Formula & Symmetry & Theory & Result & experimental value \\
\hline
ZnPd$_{8}$Si$_{2}$ & C2/m & DFT-r2SCAN & ρλ product along the least favorable axis 13.8 ×10⁻¹⁶ Ω m² & - \\
RuFeY$_{2}$Si$_{2}$ & P$\bar{4}$m2 & DFT-r2SCAN & magnitude of the Ru quadrupole coupling constant 15.8 MHz; maximum ruthenium nuclear quadrupole resonance (NQR) frequency 4.56 MHz; EFG V$_{zz}$ (Si) -0.30 ×10²¹ V/m²; silicon electric field gradient (EFG) asymmetry parameter 0.18 & - \\
Ga$_{6}$Mn$_{2}$Hf$_{3}$ & Pmmn & DFT-r2SCAN & E$_{f}$ -0.5 eV per atom & - \\
Ta$_{2}$Te$_{3}$ & C2/m & r2SCAN+rVV10 & intraband plasma frequency 1.64 eV; v$_{F}$,rms 2.90 ×10⁵ m/s; ρ$_{0λ}$ product 55.3 ×10⁻¹⁶ Ω m²; ω$_{p}$,min 1.17 eV; highest plasma frequency ω$_{p}$ in any direction 1.88 eV; ρλ along the most favorable axis 43.0 ×10⁻¹⁶ Ω m² & - \\
YbNa$_{2}$P$_{2}$O$_{7}$ & P$\bar{1}$ & DFT-HSE06 & theoretical lowest direct bandgap 2.00 eV; theoretical SOC-corrected band gap 1.38 eV; theoretical spin-orbit-corrected direct band-gap energy 1.38 eV & - \\
Bi$_{2}$ZnTi$_{6}$ & P$\bar{6}$2m & DFT-r2SCAN & maximum sphere-projected spin moment 0.29 μB & - \\
Zr3InCN & P-3m1 & DFT-r2SCAN & 4d-projected local density of states at the Fermi level per eV per zirconium atom 0.66; 5s-projected local density of states at the Fermi level per eV per indium atom 0.021; 5p-projected local density of states at the Fermi level per eV per indium atom 0.16; 2p-projected local density of states at the Fermi level per eV per carbon atom 0.038; 2p-projected local density of states at the Fermi level per eV per nitrogen atom 0.21 & - \\
C$_{11}$H$_{8}$ClN$_{3}$O & P$\bar{1}$ & r2SCAN+rVV10 & cell volume per atom 10 Å3/atom & volume = 10.67 Å³/atom (173 K, diffraction) \\
RuNi$_{2}$La$_{6}$ & P2$_{1}$/c & DFT-r2SCAN & ρλ product along the least favorable axis 33.6 ×10⁻¹⁶ Ω m² & - \\
RhMgGe$_{4}$ & I4/mcm & DFT-r2SCAN & reflectance at 450 nm 57 %; reflectance at 550 nm 55 %; reflectance at 633 nm 58 %; reflectance at 650 nm 58 % & - \\
CrHI4 & C2/c & r2SCAN+U+rVV10 & ⟨μ$_{spin}$(Cr)⟩ including induced moments 3 μB & - \\
Ti$_{6}$CBr$_{12}$ & P$\bar{1}$ & r2SCAN+U+rVV10 & mean Ti Bader volume 10.5 Å^3; mean C Bader volume 15.5 Å^3; mean Br Bader volume 32.0 Å^3 & - \\
Co$_{3}$V$_{4}$Ta$_{2}$C$_{3}$ & C2/c & DFT-r2SCAN & Ta 5d orbital occupancy per atom 3.9; Ta 5d-band center vs. E$_{F}$ (occupied states) -3.20 eV; V 3d orbital occupancy per atom 3.9; V 3d-band center vs. E$_{F}$ (occupied states) -2.88 eV; Co 3d orbital occupancy per atom 7.7; Co 3d-band center vs. E$_{F}$ (occupied states) -2.67 eV & - \\
Sn$_{3}$Ca$_{5}$H & I4/mcm & DFT-r2SCAN & spin contribution to the total magnetic moment with SOC 0.59 μB per formula unit & - \\
Lu$_{2}$Si$_{2}$O$_{7}$ & P2$_{1}$/c & DFT-r2SCAN & Pugh's ductility index (B/G) 2.07; longitudinal sound velocity v$_{L}$ 6.32 km s⁻¹; transverse acoustic velocity 3.43 km s⁻¹; average sound speed v$_{avg}$ 3.82 km s⁻¹; Θ$_{D}$ 492 K; amorphous limit of the lattice thermal conductivity 1.4 W m-1 K-1 & - \\
MnICl & P2$_{1}$/m & r2SCAN+U+rVV10 & m*$_{DOS}$,h 1.6 mₑ; N$_{v}$ at 300 K 5.3e+19 cm^-3; ΔE to next VB (same spin) 0.06 eV & - \\